DFT results

When Hf2TiMoSi2 (space group P21/m, no. 11) is calculated with LDA, the electronic DOS in a window of about ±0.4 eV centered on the Fermi energy is 0.638 states/eV per atom and the largest on-site spin moment is 0.000 Bohr magnetons.

When Mg2Pb (space group Fm-3m) is calculated with PBEsol, the a-axis lattice constant is 6.828 angstrom, the mass density is 5.338 g/cm^3 and the average nearest-neighbor distance ⟨d_NN⟩ is 2.957 angstrom. Measurements on it find a = 6.8 Å (CaF2 type) and a density of 5.1 g/cm³ (antifluorite).

When TiSbSe2Te2 (space group Pm, no. 6) is calculated with PBE, the mass density is 5.293 g/cm^3, the average nearest-neighbor distance ⟨d_NN⟩ is 2.681 angstrom, the a-axis lattice constant is 6.924 angstrom, the cell length b is 3.752 angstrom, the c is 7.042 angstrom and the angle between the a and c axes of the conventional cell is 92.31 degrees.

We ran PBE on Mn6RuPtN2 (space group P4/mmm, no. 123) (+2% biaxial strain in the (110) plane, other dimensions held) (remark: doubtful) and found that its electronic DOS in a window of about ±0.2 eV centered on the Fermi energy is 0.717 states/eV per atom, its spin polarisation of the electronic states near the Fermi level is 16.54 %, its largest on-site spin moment is 3.331 Bohr magnetons, its strain energy E_s is 11.09 meV atom⁻¹ and its ⟨σ_∥⟩ (tension positive) is 7.630 GPa.

When CoAgCu2Al6 (space group P3m1, no. 156) (+1.6% uniaxial strain along [0001]) is calculated with PBEsol (remark: doubtful), the strain energy E_s is 2.834 meV atom⁻¹.

When cesium tetrachloromercurate (space group P21, no. 4) (+0.8% biaxial strain in the (010) plane) is calculated with HSE06@PBE, the theoretical minimum vertical band gap is 4.315 eV.

We ran PET-MAD-S 1.6 (machine-learned potential) on a two-dimensional (2D) nanosheet of HfSnTe4 (remark: without LO-TO splitting) and found that its highest-frequency Γ mode without LO–TO splitting is 176 cm-1.

We ran PBE on rocksalt tin selenide (space group Fm-3m, no. 225) and found that its longitudinal wave speed c_L in a polycrystal is 3.870 km/s, its polycrystalline shear wave velocity is 2.240 km/s and its Debye temperature from elastic constants is 244.7 K. As measured, SnSe (Pnma) has a longitudinal speed of sound of 2730 m/s (ultrasonic pulse echo) and a transverse speed of sound of 1250 m/s (ultrasonic pulse echo). As measured, SnSe (orthorhombic distorted rock salt, Pnma) has a Debye temperature of 188 K (300 K).

We ran HSE06 on ScTlS2 (space group P63/mmc, no. 194) (+2.4% biaxial strain in the (10-10) plane) and found that its theoretical E_g is 1.41 eV. Experiment gives unstrained ScTlS2 (P63/mmc) a band gap of 1.51 eV (optical).

When CdZnSSe (space group P3m1) is calculated with Stillinger-Weber (force field), the atomic volume is 23.8 Å³/atom.

When CsLi7Fe2O6 (space group C2/m) is calculated with PBE+U, the a-axis lattice constant is 9.999 angstrom, the cell length b is 3.654 angstrom, the c is 11.78 angstrom and the angle between the a and c axes of the conventional cell is 90.30 degrees.

When double perovskite strontium magnesium tungstate (space group I4/m, no. 87) (+0.5% uniaxial strain along [001]) is calculated with LDA (remark: doubtful), the hole effective mass m_h* harmonically averaged over directions is 1.951 mₑ.

When MoRu (space group P-6m2, no. 187) (+2.4% biaxial strain in the (0001) plane) is calculated with LDA, the atomic volume is 14.5 Å³/atom.

We ran PBE+U on Sr7MnIr2O12 (space group R32) and found that its a-axis lattice constant is 9.805 angstrom and its c is 11.68 angstrom.

When zinc (space group P6/mmm, no. 191) is calculated with PBE, the electronic DOS in a window of about ±0.2 eV centered on the Fermi energy is 0.321 states/eV per atom and the avg. Fermi velocity v_F is 12.96 10⁵ m/s.

When Bi2ZrWO8 (space group C2, no. 5) is calculated with PBE (remark: doubtful), the electron band mass is 0.84 mₑ.

We ran SevenNet-l3i5 (machine-learned potential) on ZnMn2Te4 (space group Fd-3m, no. 227) (+1.6% biaxial strain in the (110) plane) and found that its strain energy E_s is 3.633 meV atom⁻¹ and its ⟨σ_∥⟩ (tension positive) is 1.306 GPa.

When KCaWNbO6 (space group F-43m, no. 216) (at 7.5 GPa) is calculated with PBE, the electronic DOS in a window of about ±0.2 eV centered on the Fermi energy is 0.232 states/eV per atom.

When MnFe2Pt4Pd5 (space group Pmmm, no. 47) (on the lattice of MnFe2Pt4Ni5) is calculated with PBEsol, the magnetic moment per atom is 1.01 μB per atom.

When AgCoO4 (space group Amm2) is calculated with PBE, the electronic DOS in a window of about ±0.2 eV centered on the Fermi energy is 0.782 states/eV per atom.

We ran PBEsol on Rb2Ag2SiGeO6 (space group C2, no. 5) and found that its atomic volume is 16.4 Å³/atom.

When AlB5N4P2 (space group P3m1) is calculated with PBE+D3(BJ) (remark: doubtful), the electronic DOS in a window of about ±0.4 eV centered on the Fermi energy is 0.119 states/eV per atom.

When TaW4C5 (space group P-6m2, no. 187) (+3% biaxial strain in the (0001) plane) is calculated with PBEsol, the perpendicular strain ε_⊥ along the (0001) normal is -1.029 %.

When FeCo3PtNi3 (space group P-4m2, no. 115) is calculated with PET-OMat-S (machine-learned potential), the atomic volume is 11.6 Å³/atom.